DFT results

Task: estimate the DFT (PBEsol) result for a neutral C-on-S antisite in Nb2SC MAX phase (P63/mmc) (32-atom cell, from the pure elements).
Answer: defect formation energy 2.03 eV

Task: estimate the r2SCAN+rVV10 result for the trigonal CoNi$_2$Al$_3$(10-10) surface (No. 164) (10.5 Å thick).
Answer: calculated band-gap energy 0.00 eV

Task: estimate the SevenNet-l3i5 (machine-learned potential) result for a neutral C-site vacancy (V$_{\mathrm{C}}$) in tetragonal ZrHfCN (No. 123) (relative to the pure elements, supercell of 32 atoms).
Answer: defect formation energy 1.37 eV

Task: estimate the HSE06@PBE result for the trigonal Ga$_2$AlP$_2$As(11-20) surface (No. 156) (7.9 Å thick).
Answer: electron affinity χ 3.86 eV

Q: What does DFT (PBE) give for a neutral Li interstitial defect (Li$_{\mathrm{i}}$) in trigonal SnGe$_3$Si$_8$ (No. 156) (36-site supercell)?
A: The largest displacement magnitude among host-lattice atoms is 0.089 Å.

Q: What does DFT (PBEsol) give for the tetragonal In$_4$GaPAs$_4$(100) surface (No. 119) (4.2 Å thick)?
A: The electron affinity χ is 3.94 eV.

Q: What does r2SCAN meta-GGA give for monoclinic TaTi$_2$SnSe$_8$ (No. 10)?
A: The density of states within about 0.4 eV of the Fermi energy is 0.295 states/eV per atom.

Task: estimate the DFT (PBE) result for the (010) surface of ScVB2 (P21/m) (4.6 Å film).
Answer: density of states within about 0.2 eV of the Fermi energy 0.614 states/eV per atom

Q: What does Stillinger-Weber (force field) give for orthorhombic Cd$_2$Zn$_2$Se$_3$S (No. 42)?
A: The volume per atom is 24.4 Å3/atom.

Q: What does PBE+D3(BJ) give for the (11-20) surface of InGa2P3 (P3m1) (3.9 Å film)?
A: The calculated lowest direct bandgap is 2.078 eV.

Q: What does DFT (PBEsol) give for CuPt-type In$_{0.5}$Ga$_{0.5}$P?
A: The calculated band-gap energy is 0.66 eV.
In experiments on it, the band gap is 1.8 eV (CuPt-ordered, 298 K, spontaneously ordered sample, approximate value).

Task: estimate the PET-OMat-S (machine-learned potential) result for the hexagonal GaSn(10-10) surface (No. 194) (15.3 Å thick).
Answer: specific surface energy 0.46 J/m²

Task: estimate the MACE-MPA-0 (machine-learned potential) result for ZnSiO3 (C2/m) (remark: doubtful: it relaxed to a cell whose proportions differ from the given one's by over 8%).
Answer: largest normal-mode wavenumber at the simulation cell's Brillouin-zone center 944.8 cm-1

Task: estimate the rigid-ion Morse (force field) result for the tetragonal ordered Ge$_{0.5}$Si$_{0.5}$O$_2$(001) surface (No. 113) (5.6 Å thick).
Answer: specific surface energy 1.22 J/m²

Task: estimate the PBE+D3(BJ) result for the tetragonal ordered Sn$_{0.5}$Si$_{0.5}$O$_2$(110) surface (No. 141) (9.3 Å thick).
Answer: electron affinity χ 6.14 eV

Q: What does rev-vdW-DF2 give for a sheet of r-BN (R3m) (1 layer)?
A: The cleavage energy E$_{cl}$ is 0.34 J/m².

Q: What does r2SCAN meta-GGA give for the CsCl-type RuTi(110) surface (10.9 Å thick)?
A: The calculated band-gap energy is 0.00 eV.
Measurements on bulk RuTi (B2, Pm-3m) find a band gap of 0 eV (a metal, no gap).

Task: estimate the DFT (PBE) result for CdZn5 (P-6m2).
Answer: density of states within about 0.4 eV of the Fermi energy 0.287 states/eV per atom

Task: estimate the r2SCAN meta-GGA result for the rhombohedral ordered In$_{0.8}$Ga$_{0.2}$P(11-20) surface (No. 160) (4.2 Å thick).
Answer: IP 5.69 eV

Task: estimate the HSE06 hybrid DFT result for a nanosheet of monoclinic ordered Bi$_2$S$_{1.5}$Te$_{1.5}$ (No. 12) (2-layer-thick film).
Answer: calculated band-gap energy 0.45 eV
In experiments on bulk Bi2S1.5Te1.5 (alloy, R-3m), the band gap is 0.2 eV (ARPES at 10-80 K).

Q: What does DFT (PBEsol) give for the monoclinic Sc$_3$InAlN$_5$(010) surface (No. 8) (4.5 Å thick)?
A: The electron affinity χ is 2.30 eV.

Task: estimate the DFT (PBEsol) result for the orthorhombic Ti$_8$CN$_3$(100) surface (No. 65) (7.0 Å thick).
Answer: specific surface energy 2.62 J/m²

Task: estimate the DFT (PBE) result for a slab cut parallel to the (010) plane of ordered Zr$_{0.5}$Ti$_{0.5}$Si (about 14 Å thick, orientation given in the ordered crystal's axes, with niobium in place of the outermost zirconium).
Answer: E$_{vac}$ − E$_F$ 3.39 eV

Q: What does PET-OMAD-S (machine-learned potential) give for the hexagonal MgPb$_2$(11-20) surface (No. 187) (6.9 Å thick)?
A: The specific surface energy is 0.42 J/m².

Q: What does RPBE give for cubic Ba$_2$LaPO$_6$ (No. 225)?
A: The formation energy from the elements is -2.56 eV per atom.

Q: What does r2SCAN meta-GGA give for trigonal ZrTiVN$_3$ (No. 156)?
A: The calculated band-gap energy is 0.00 eV.

Task: estimate the DFT (PBE) result for tetragonal Ni$_3$AuIn$_2$ (No. 107) (remark: doubtful: it includes the strain energy of another functional's geometry).
Answer: formation energy from the elements -0.01 eV per atom

Q: What does HSE06@PBE give for antifluorite K2Se (Fm-3m)?
A: The calculated widest band gap in the vicinity of the Fermi level is 3.168 eV and the calculated energy gap between occupied and unoccupied states is 3.168 eV.

Q: What does MS2 give for a neutral Pt-site vacancy (V$_{\mathrm{Pt}}$) (next to 3 Ge, 1 Si and 4 Ti) in rhombohedral Ti$_2$Pt$_2$GeSi (No. 160) (24-site supercell)?
A: The calculated widest band gap in the vicinity of the Fermi level is 0.752 eV and the calculated energy gap between occupied and unoccupied states is 0.752 eV.

Q: What does r2SCAN meta-GGA give for Bi on the Sb site (Bi$_{\mathrm{Sb}}$) (site 1 of 2) in a sheet of GeSb$_2$Te$_4$ (1 out of 8)?
A: The lattice constant a is 4.254 Å, the geometric thickness (center to center of the outermost atoms) is 11.18 Å, the average nearest-neighbor distance at the 6-coordinate dopant site is 3.133 Å and the relative change in area per atom is 0.451 %.

Task: estimate the DFT-LDA result for hexagonal ordered Ta$_{0.5}$Nb$_{0.5}$C (No. 187).
Answer: density of states within about 0.4 eV of the Fermi energy 0.722 states/eV per atom

Q: What does GFN1-xTB (tight binding) give for monoclinic ordered Si$_{0.75}$Ge$_{0.25}$ (No. 9)?
A: The volume per atom is 20.8 Å3/atom.